First-principles data

| formula | space group | case | experiment | theory | volume [Å³/atom] |
|---|---|---|---|---|---|
| GaAlN2 | P3m1 | - | - | GGA-PBEsol | 11 |
| ordered Sn0.75Ge0.25O2 | Pmmm | (001) biaxial strain, ε = -1.5% | - | rigid-ion Morse (force field) | 11 |
| GeSi2O6 | C222 | -0.75% [001] uniaxial strain | - | rigid-ion Morse (force field) | 15 |
| MgSnSeTe | P-6m2 | P = 1 GPa | - | DFT-LDA | 34 |
| KSbN2O8 | R-3 | (0001) biaxial strain, ε = -3% | - | GGA-PBE | 12 |
| Tl4SnS4 | P-43m | - | Tl4SnS4 (P21/c): volume = 28.52 Å³/atom (293 K, diffraction) | GGA-PBEsol | 29 |
| Au2In intermetallic | Amm2 | - | - | GGA-PBE | 20 |
| CoAgCu | Imm2 | at 9 GPa | - | GGA-PBEsol | 12 |
| AgBSe2 | I-42d | P = 1.5 GPa | - | GGA-PBEsol | 18 |
| scandium copper gallium oxide (ScCu2GaO4) | P-3m1 | P = 6 GPa | - | MACE-MPA-0+D3(BJ) (machine-learned potential) | 12 |
| MoVS4 | P-6m2 | - | - | PBE+D3(BJ) | 17 |
| cubic germanium(II) selenide | - | - | GeSe (Pnma): volume = 22.91 Å³/atom (diffraction) | PET-MAD-S 1.6 (machine-learned potential) | 22 |
| Sn2HgSeTe2 | P3m1 | - | - | PET-OMat-S (machine-learned potential) | 30 |
| K2NiF4-type Sr2HfO4 | - | -1% [100] uniaxial strain | - | GGA-PBE | 15 |
| WMoCuAl5 intermetallic | P4/mmm | - | - | GGA-PBE | 15 |
| In8SeS4Te3 | Cmm2 | -1.5% [001] uniaxial strain | - | GGA-PBEsol | 27 |
| Pb7S4Se3 | R-3m | -1% uniaxial strain along [11-20] | - | GGA-PBE | 28 |
| lithium copper iron fluoride (Li2CuFeF7) | Imma | - | - | PBE+U | 12 |
| B20 CoSi | P213 | +1.6% biaxial strain in the (111) plane | - | GGA-PBE | 11 |
| indium gallium aluminum oxide (InGaAl2O6) | Cm | - | - | SevenNet-0+D3(BJ) (machine-learned potential) | 11 |
| manganese rhodium germanide (MnRhGe) | P-62m | - | MnRhGe (Ima2): volume = 14.71 Å³/atom (diffraction) | SevenNet-l3i5 (machine-learned potential) | 15 |
| cadmium zinc gallium oxide (CdZnGa4O8) | F-43m | P = 20 GPa | - | r²SCAN | 10 |
| Al3NP2 | P3m1 | (0001) biaxial strain, ε = -3% | - | SevenNet-l3i5+D3(BJ) (machine-learned potential) | 15 |
| mercury lithium telluride (HgLiTe) | Pnma | - | - | PET-OMat-S (machine-learned potential) | 25 |
| InGaPSb | Pmm2 | -2.4% biaxial strain in the (001) plane | - | DFT-LDA | 25 |
| In2GaN2As | P3m1 | -1% [0001] uniaxial strain | - | PET-OMAD-S (machine-learned potential) | 18 |
| M'-yttrium orthotantalate | P2/c | (010) biaxial strain, ε = +1% | unstrained YTaO4 (P2/c): volume = 12.25 Å³/atom (diffraction) | GGA-PBE | 13 |
| In6Sb5Bi | P-4m2 | - | - | GGA-PBE | 37 |
| rock salt zinc monoxide | - | (001) biaxial strain, ε = -0.5% | unstrained ZnO (P63mc): volume = 11.90 Å³/atom (293 K, diffraction) | GGA-PBEsol | 10 |
| RuNiCu intermetallic | I4mm | +0.5% [100] uniaxial strain | - | PET-MAD-S 1.6 (machine-learned potential) | 12 |
| indium gallium yttrium nitride (In2GaYN4) | P3m1 | - | - | GGA-PBEsol | 15 |
| tantalum silicide (TaSi) | Fm-3m | - | - | r²SCAN | 17 |